Ni₂CoSi₆ (101̄0) surface (space group P3̄m1), d_slab = 6.6 Å | LDA | WF 4.97 eV
tin, (100) surface slab, around 9 angstroms thick, outermost tin swapped out for aluminum | GGA-PBEsol | WF 4.15 eV
WHfC (112̄0) surface (space group P3m1), d_slab = 4.7 Å | GGA-PBE | WF 3.51 eV
NbSe2 (space group P63/mmc), sheet, 3 layers | LDA | WF 5.86 eV; vs lab value: NbSe2 (P63/mmc): work function 5.9 eV
PtSnS₂Te₂, isolated sheet | HSEsol (remark: doubtful: the step to a band edge, which was taken from another method's bands, may not hold here) | WF 4.79 eV
Au2Cu (space group P-3m1), (0001) surface, 6.6 Å film | LDA (remark: doubtful: the k-mesh, or the interpolation on it, may be too coarse) | WF 5.13 eV
rock-salt tin(II) telluride (110) surface (space group Fm3̄m), d_slab = 6.8 Å | r²SCAN | WF 4.45 eV; vs lab value: SnTe (cubic, Fm-3m): work function 5.4 eV (298 K)
Al₆P₄SbAs (010) surface (space group Cm), d_slab = 6.0 Å | GGA-PBEsol | WF 4.99 eV
Cu₂Co, (001) surface slab, ~11 Å thick | GGA-PBEsol | WF 4.75 eV
CdPbTe₂ (100) surface (space group Pmn2₁), d_slab = 6.8 Å | LDA (remark: doubtful) | WF 4.97 eV
PdSn (space group Pnma), (010) surface, 5.9 Å film | GGA-PBEsol | WF 4.38 eV
PdTeSe (112̄0) surface (space group P3m1), d_slab = 9.8 Å | LDA | WF 4.83 eV
MnP-type nickel monosilicide (001) surface (space group Pnma), d_slab = 8.3 Å | revPBE | WF 4.19 eV; vs lab value: NiSi (Pnma): work function 4.82 eV
FeMnSe₂ (space group P4̄m2), isolated sheet, N = 4 layers | rev-vdW-DF2 | WF 4.60 eV
Pt₄Ir (001) surface (space group I4/m), d_slab = 5.9 Å | PW91 | WF 5.74 eV
TiTaSi₂, (010) surface slab, thickness ≈ 10 Å, indices referred to the ordered cell, Hf substituted for the outermost Ta | GGA-PBE | WF 3.80 eV
PtTiSi (010) surface (space group Pnma), d_slab = 5.7 Å | optB88-vdW | WF 4.49 eV
TiHfGe₂ (010) surface (space group Amm2), d_slab = 3.8 Å | GGA-PBEsol | WF 4.15 eV
Nb2WMo2 (space group R-3m), (0001) surface, 13.8 Å film | GGA-PBE | WF 3.97 eV
WC-type niobium nitride (112̄0) surface, d_slab = 10.2 Å | PW91 | WF 3.66 eV; vs lab value: NbN (phase not stated): work function 3.92 eV
rock-salt zirconium carbide (001) surface, d_slab = 4.7 Å | GGA-PBEsol | WF 3.09 eV; vs lab value: ZrC (Fm-3m): work function 3.8 eV
L12 AlFe3 (space group Pm-3m), (111) surface, 8.3 Å film | r²SCAN+rVV10 | WF 4.89 eV
NiPtSi₂ (010) surface (space group Pmc2₁), d_slab = 11.7 Å | LDA | WF 4.86 eV
SrAlGe (space group P-6m2), (11-20) surface, 6.5 Å film | LDA | WF 3.77 eV